First-principles data

GGA-PBE run on Rh3CaB2 in P6/mmm finished: atomic volume = 13 A^3/atom; vs measured: volume 12.98 Å³/atom (diffraction)
GGA-PBE run on ZnIr2Mo in P-6m2, spin-unpolarized finished: atomic volume = 15 A^3/atom
GGA-PBE run on Sn2RhLa in Cmcm finished: atomic volume = 24 A^3/atom
HSEsol run on AlNaSiS4 in I-4 finished: atomic volume = 23 A^3/atom
GGA-PBE run on delta′-Al3Li in Pm-3m finished: atomic volume = 16 A^3/atom
r²SCAN run on Sc2C in P-3m1 finished: atomic volume = 18 A^3/atom
r²SCAN run on Mg4NiS5 in P-3m1 finished: atomic volume = 17 A^3/atom
r²SCAN run on CaTaSiO5 in C2/c finished: atomic volume = 12 A^3/atom
GGA-PBE run on PdMgLiSb in F-43m finished: atomic volume = 18 A^3/atom
HSE run on ZrRb2As2 in Ibam finished: atomic volume = 37 A^3/atom
r2SCAN+rVV10 run on Au3KSe2 in P-3m1 finished: atomic volume = 27 A^3/atom
r2SCAN+rVV10 run on K6Po2Te in P-62m finished: atomic volume = 42 A^3/atom